[HSE06] Ba2Sc2O5 (space group Pbam): volume = 15.6 Å³ per atom
[r2SCAN+rVV10] PbY2Te4 (space group P2/m): energy of formation = -1.31 eV per atom
[r2SCAN, from the optical spectrum] Ca2La3N4 (space group C2/m), wavelength: 633, thickness: 10: plasma energy of the free electrons = 1.64 eV
[PBEsol] hexagonal InGaO3, temperature: 300, grain: 20: lattice thermal conductivity along c at 300 K by the Boltzmann equation in PBEsol = 20.36 W/(m K)
[PBEsol with the coupling to phonons] CaNi5Si2 (space group Immm): Sommerfeld coefficient γ = 12.66 mJ/(mol K²)
[r²SCAN] Sr2Ga3Si (space group P-6m2): shear modulus = 39 GPa, Young's modulus = 94 GPa
[r2SCAN+rVV10] LiAlAs2O7 (space group C2): net moment = 0.00 μB per atom
[r²SCAN] Ba10Bi4O3 (space group I4/mmm): energy of formation = -1.70 eV per atom
[r2SCAN+U] La2NiTiO6 (space group P21/m): largest atomic moment = 1.67 μB, magnetisation = 0.00 T, lead of parallel spins over the best other order = -30 meV per magnetic atom [experiment: La2NiTiO6 (P21/c): ordered moment = 2.05 μB (for Ni, 1.5 K, neutron powder diffraction)]
[r²SCAN] SrTl7 (space group Fm-3m): density = 10.44 g/cm³, energy above competing phases = 29 meV/atom, cohesive energy = 2.19 eV/atom, states at Fermi level = 0.57 per eV per atom
[r2SCAN, for the best-conducting or the mean polarisation] Tm2Au2Sn (space group P42/mnm) (remark: above a zero of ε1 at 6.23 eV that is too damped to count): energy of the lowest plasmon for the best-conducting or the mean polarisation = 14.53 eV
[the Boltzmann equation for a metal (r2SCAN, scaled by Ziman's formula, with PBEsol's spin-orbit correction)] HfNbC2 (space group R-3m): phonon-limited resistivity at 77 K by Ziman's formula in r2SCAN, with any correction for spin-orbit coupling = 2.20 μΩ cm
[r2SCAN+rVV10] SrPtAs(100) slab (space group P213): surface energy = 0.98 J/m²
[r²SCAN] ScFeAl (space group Cmcm): width of the hyperbolic range of photon energy = 0.00 eV, chroma C* = 4, lightness L* = 78, redness a* = 0.00, yellowness b* = 4, least plasma energy over polarisations = 2.46 eV
[r2SCAN+rVV10] Cd2SiS4 (space group I-42m): lattice thermal conductivity along a at 300 K by the Boltzmann equation in r2SCAN = 3.29 W/(m K), lattice thermal conductivity along b at 300 K by the Boltzmann equation in r2SCAN = 3.29 W/(m K), lattice thermal conductivity along c at 300 K by the Boltzmann equation in r2SCAN = 4.80 W/(m K), free path beyond which half of the heat is carried at 300 K by the Boltzmann equation in r2SCAN = 108.1 nm, mean lattice thermal conductivity with one isotope of each element at 300 K by the Boltzmann equation in r2SCAN = 3.84 W/(m K), share of the heat-carrying phonons' scattering that is by four-phonon collisions at 300 K by the Boltzmann equation in r2SCAN = 19.3 %
[HSE06] BaSrGdBiO6 (space group P-1): theoretical least direct gap = 3.78 eV, theoretical band gap with spin-orbit coupling = 3.54 eV
[r²SCAN] La2Fe2Co15 (space group R-3m): largest atomic moment = 2.94 μB, magnetisation = 1.41 T, size of the spin polarisation at Fermi level = 58 %, lead of parallel spins over the best other order = 118 meV per magnetic atom
[Meep, on r2SCAN] YNi5 (space group P6/mmm): wire-grid extinction ratio at 365 nm = 23.5 dB, wire-grid transmittance at 365 nm = 66 %
[AMSET without the carriers' screening of phonons (r2SCAN's bands fitted to HSE06's, with spin-orbit coupling)] Bi2ScSe4Cl (space group C2/m): mobility of electrons at 300 K by AMSET = 49 cm²/(V s), peak power factor with electrons at 300 K by AMSET = 1.7 μW/(cm K²), Seebeck coefficient with 10¹⁹ electrons per cm³ at 300 K by AMSET = -161 μV/K, peak figure of merit with electrons at 300 K for an assumed lattice = 0.05, mobility of electrons at 300 K by AMSET along the second-best axis = 44 cm²/(V s), rate at which polar phonons scatter electrons in the pure crystal at 300 K = 106.9 per ps
[r2SCAN, from the elastic constants] chalcopyrite zinc germanium phosphide: longitudinal sound speed of a polycrystal = 6.15 km/s, shear sound speed of a polycrystal = 3.64 km/s, Debye temperature from the elastic constants = 439 K [experiment: Debye temperature = 428 K (tetragonal, single crystal)]
[r²SCAN] SrAgIn4 (space group Cmcm): resistivity at 300 K of a square wire 8 nm wide in r2SCAN = 43.4 μΩ cm
[r²SCAN] Ti2IrGa3 (space group P63/mmc): shear modulus = 64 GPa, Young's modulus = 168 GPa
[Boltzmann equation in r2SCAN+rVV10, with Hg's mass set to 24.3] Mg2HgTe3 (space group Cc), temperature: 300, mass of: Hg, mass: 24.3: share of the heat-carrying phonons' scattering that is by four-phonon collisions at 300 K by the Boltzmann equation in r2SCAN, with one element's mass changed = 29.4 %, free path beyond which half of the heat is carried at 300 K by the Boltzmann equation in r2SCAN, with one element's mass changed = 116.3 nm, lattice thermal conductivity along a at 300 K by the Boltzmann equation in r2SCAN, with one element's mass changed = 3.51 W/(m K), lattice thermal conductivity along b at 300 K by the Boltzmann equation in r2SCAN, with one element's mass changed = 3.35 W/(m K), lattice thermal conductivity along c at 300 K by the Boltzmann equation in r2SCAN, with one element's mass changed = 3.60 W/(m K)
[r²SCAN] monoclinic Nb6C5(10-1) slab: surface energy = 1.98 J/m²